Simulation summary

1. cubic NbZn$_{15}$Se$_{16}$ in #217: DFT-HSE06 (remark: doubtful: the moment doesn't fit the electron count, so bands are partly filled on this k-mesh) calculated widest gap in the density of states around E$_F$ 1.369 eV, calculated gap between the highest occupied and lowest unoccupied levels 0.000 eV, largest on-site spin moment 0.977 μ_B
2. monoclinic Y$_2$Cu$_3$AlGa in #8: DFT-HSE06 E$_f$ -0.42 eV per atom
3. tetragonal CsGdTe$_4$ in #125: DFT-PBEsol unit-cell edge length a 6.770 Å, lattice parameter c 9.444 Å, density ρ 6.143 g cm⁻³, average nearest-neighbor distance ⟨d$_{NN}$⟩ 3.050 Å, minimum atomic pair distance r$_{min}$ 2.812 Å
4. tetragonal BaAl$_2$Te$_4$ (1 0 1) surface in #125, 5.2 Å thick film: WC ionization energy 4.85 eV
5. rhombohedral YNi$_4$ZnSn$_2$ (11$\bar{2}$0) surface in #166, 4.2 Å thick film: GAM (remark: doubtful: it includes the strain energy of another functional's geometry) specific surface energy 1.22 J m⁻²
6. trigonal SrLaPt$_2$P$_2$ (11$\bar{2}$0) surface in #164, 8.3 Å thick film: HISS (remark: doubtful: it includes the strain energy of another functional's geometry) specific surface energy 1.25 J m⁻²
7. Mn2Pd3AgAu5 in Cm: DFT-PBEsol N(E) within ~0.4 eV of E$_F$ 0.387 states/eV per atom, spin polarisation near the Fermi level -24.05 %, largest on-site spin moment 4.020 μ_B, alloy formation enthalpy from the C2/m parent compounds Mn$_2$Pd$_3$Au$_6$ and Mn$_2$Pd$_3$Ag$_6$ -12.80 meV per atom
8. monoclinic Ag$_4$Ge$_2$S$_4$TeSe in #8: WC (remark: doubtful) directionally averaged hole effective mass (harmonic mean) 0.191 m₀
9. tetragonal B$_4$CO$_4$ in #82: DFT (LDA) ε$_∞$ (isotropic average) 3.780, isotropically averaged refractive index n(λ → ∞) 1.944, refractive index difference n$_e$ − n$_o$ 0.011
10. hexagonal molybdenum ditelluride in #187, atomically thin sheet, 3 layers thick: TASK electron affinity (EA) 3.65 eV [experimental value: MoTe2 (P63/mmc): electron affinity 4.14 eV (film, 5.6 nm, UPS valence edge combined with the Tauc gap)]
11. tetragonal VNi$_2$Zn (1 1 0) surface in #123, 5.4 Å thick film: DFT-PBEsol work function 4.60 eV
12. tetragonal KNaCdSnS$_4$ in #82: DFT-PBEsol (remark: without LO-TO splitting) highest phonon wavenumber at q = 0 (without LO–TO splitting) 349 cm⁻¹